Computed values

w-boron nitride, biaxially strained by +2% in the (0001) plane by DFT-LDA -> cell volume per atom 6.0 Å³ per atom [experiment: unstrained BN (F-43m): volume = 5.91 Å³/atom (diffraction)]
WMo3Se8 (P-6m2), +1.5% biaxial strain in the (0001) plane, other dimensions held by DFT-LDA -> calculated E_gap 0.71 eV